DFT results

Formula & Symmetry & Case & Functional & Calculated widest DOS gap near the Fermi level E$_{F}$ [eV] & Calculated gap between the highest occupied and lowest unoccupied levels [eV] & observed \\
\hline
Ag1 Al1 S2 & P3m1 & sulfur-site tellurium (Te$_{S}$) (4-fold site), x_Te = 5.56% & HSE06 & 2.371 & 2.371 & undoped Ag1 Al1 S2 (I-42d): band gap 3.13 eV (single crystal, room-temperature gap) \\